the Li-Mg compound Li₇Mg (space group P6̄m2) (+2.4% (0001) biaxial strain) was studied in MEAM (force field), where its volume equals 21.5 Å³ per atom.
Within DFT-PBE, Hg₂ZnTe₃ (mercury zinc telluride) (space group I4̄m2) is found to have a volume of 34.1 Å³ per atom.
Within DFT-PBE, ZnIn₂SnO₆ (zinc indium tin oxide) (space group P6̄m2) is found to have a volume of 13.3 Å³ per atom.
As measured, PtSi (Pnma) has a volume of 14.79 Å³/atom (diffraction). platinum silicide (space group P6₃mc) was studied in DFT-PBEsol, where its volume equals 18.9 Å³ per atom.
Within PET-OMat-S+D3(BJ) (machine-learned potential), indium oxybromide (space group Pmmn) (+4.5% axial strain in the [010] direction) is found to have a volume of 21.9 Å³ per atom.
CdSeTeZn (space group R3m) was studied in DFT-r2SCAN, where its volume equals 28.5 Å³ per atom.
Ba₂MgCrO₆ (barium magnesium chromium oxide) (space group P4/mmm) was studied in DFT-PBEsol, where its volume equals 12.6 Å³ per atom.
Within DFT (LDA), zinc-blende GeSi (space group F4̄3m) is found to have a volume of 21.1 Å³ per atom.
Within DFT (LDA), Ge3Si2C (space group I-4m2) is found to have a volume of 17.5 Å³ per atom.
In the lab, FeWO4 (P2/c) shows a volume of 11.13 Å³/atom (diffraction). Within PET-OMat-S (machine-learned potential), ferberite (iron tungstate) is found to have a volume of 11.8 Å³ per atom.
Co₃Ge₂SiTi₃ (space group P6̄) (+1.2% axial strain in the [11̄00] direction) was studied in DFT-r2SCAN, where its volume equals 13.3 Å³ per atom.
the Ni-Sn compound Ni₂Sn (space group P6₃/mmc) (at 10 GPa) was studied in DFT-PBEsol, where its volume equals 12.8 Å³ per atom.
AsGa₂Sb (space group P3m1) was studied in DFT-PBEsol, where its volume equals 25.6 Å³ per atom.
HfSnO₄ (hafnium tin oxide) (space group Cmmm) was studied in PET-MAD-S 1.6 (machine-learned potential), where its volume equals 12.3 Å³ per atom.
Within DFT-PBE, Sc₂PbZrO₆ (scandium lead zirconium oxide) (space group Pmn2₁) (+1.5% axial strain in the [100] direction) is found to have a volume of 12.9 Å³ per atom.
Within MACE-MPA-0 (machine-learned potential), NaLaZr₂O₆ (sodium lanthanum zirconium oxide) (space group Pmma) (Pmma configuration, 67% heteroatomic pairs) is found to have a volume of 13.9 Å³ per atom.
CuAu-I ordered As₂GaIn (+0.75% (001) biaxial strain) was studied in DFT-PBE, where its volume equals 26.8 Å³ per atom.
Li₅Sb (lithium antimonide) (space group R32) (-0.8% (0001) biaxial strain) was studied in DFT-PBE, where its volume equals 18.1 Å³ per atom.
Measurements on unstrained La2O3 (Ia-3) find a volume of 18.62 Å³/atom (diffraction). Within DFT-PBEsol, hexagonal lanthanum oxide (space group P3̄m1) (-4.5% (112̄0) biaxial strain) is found to have a volume of 15.2 Å³ per atom.
In the lab, ZrO2 (Fm-3m) at ambient pressure shows a volume of 10.99 Å³/atom (diffraction). cubic zirconia (space group Fm3̄m) (at 2 GPa) was studied in SevenNet-0 (machine-learned potential), where its volume equals 11.3 Å³ per atom.
Within PET-OMAD-S+D3(BJ) (machine-learned potential), MoSTe (space group P3̄m1) (-3% (0001) biaxial strain) is found to have a volume of 18.7 Å³ per atom.
In the lab, GaNb3 (Pm-3n) shows a volume of 17.21 Å³/atom (diffraction). A15 GaNb₃ was studied in MACE-MPA-0 (machine-learned potential), where its volume equals 17.3 Å³ per atom.
Mo₂CoNiSi₈ (molybdenum cobalt nickel silicide) (space group P2/m) (at 8 GPa) was studied in DFT-PBE, where its volume equals 13.8 Å³ per atom.
CaSrO4 (space group I422) was studied in PBEsol+D3, where its volume equals 12.3 Å³ per atom.
CdSnO2 (space group P4mm) was studied in rev-vdW-DF2, where its volume equals 17.4 Å³ per atom.
Within DFT (LDA), InScN₂ (indium scandium nitride) (space group P3m1) (+2% axial strain in the [11̄00] direction) is found to have a volume of 14.3 Å³ per atom.
WMoS₄ (tungsten molybdenum sulfide) (space group P6̄m2) (-2.4% (0001) biaxial strain) was studied in GFN1-xTB (tight binding) (remark: doubtful: it relaxed to a cell whose proportions differ from the given one's by over 8%), where its volume equals 16.6 Å³ per atom.
Within DFT-PBE, V2Ni (space group Fm-3m) (at 6 GPa) is found to have a volume of 14.0 Å³ per atom.
As measured, unstrained KF (Fm-3m) has a volume of 19.11 Å³/atom (diffraction). rock-salt potassium fluoride (-1% axial strain in the [001] direction) was studied in r2SCAN+D3(BJ)-ATM, where its volume equals 18.4 Å³ per atom.
VTaC₂ (vanadium tantalum carbide) (space group P6̄) was studied in MACE-MPA-0 (machine-learned potential), where its volume equals 11.1 Å³ per atom.
Within PET-OMat-S (machine-learned potential), FeGeSi (space group Cmmm) (-3% (001) biaxial strain) is found to have a volume of 12.9 Å³ per atom.
Within PET-OMAD-S (machine-learned potential), Cd₅HgS₅Se (space group P3m1) is found to have a volume of 25.4 Å³ per atom.